Simulation summary

Q: What does hybrid DFT (HSE06) give for zinc blende cadmium sulfide ((111)-plane biaxial strain: +2%)?
A: The calculated band gap is 1.91 eV.
Measurements on unstrained CdS (sphalerite, F-43m) find a band gap of 2.42 eV (298 K).

Task: estimate the MACE-MPA-0 (machine-learned potential) result for CdLuAlSe3Te (P1).
Answer: K0 24 GPa

Q: What does hybrid DFT (HSE06) give for WRuIr2 (Ama2)?
A: The calculated band gap is 0.00 eV.

Q: What does DD-RSH-CAM give for Sr3Ga3Ge2SbO14 (P321)?
A: The calculated band gap is 7.13 eV.

Task: estimate the PET-OMat-S+D3(BJ) (machine-learned potential) result for Ba4CaSe5 (I4/mmm).
Answer: average volume per atom 34.2 A^3/atom

Task: estimate the vdW-DF3-opt1 result for LaIrH6 (R-3m) ((11-20)-plane biaxial strain: +1.2%).
Answer: calculated band gap 2.33 eV

Q: What does DFT (PBEsol) give for ZrAgZn (P-6m2)?
A: The lowest Γ-point phonon frequency excluding acoustic modes (imaginary reported as negative) is 83.35 cm^-1.

Q: What does DFT (LDA) give for Cs2MoOF5 (I4mm) (remark: doubtful: it includes the strain energy of another functional's geometry)?
A: The formation energy from the elements is -2.86 eV/atom.

Q: What does DFT (PBEsol) give for PtGe2 (platinum digermanide) (Fm-3m)?
A: The average volume per atom is 18.0 A^3/atom.
In experiments on PtGe2 (Pnnm), the volume is 17.39 Å³/atom (diffraction).

Task: estimate the DFT (PBEsol) result for K2ScH5 (P4/mmm) (remark: without LO-TO splitting).
Answer: highest Γ-point phonon frequency 1639 cm^-1

Q: What does DFT (r2SCAN) give for Ag2ZnSnS4 (I-4)?
A: The average volume per atom is 23.0 A^3/atom.

Task: estimate the DFT (PBEsol) result for CaSnN2 (I-42d).
Answer: calculated direct gap Eg,dir 1.283 eV
Measurements on CaSnN2 (R-3m) find a band gap of 2.3 eV (UV-vis diffuse reflectance).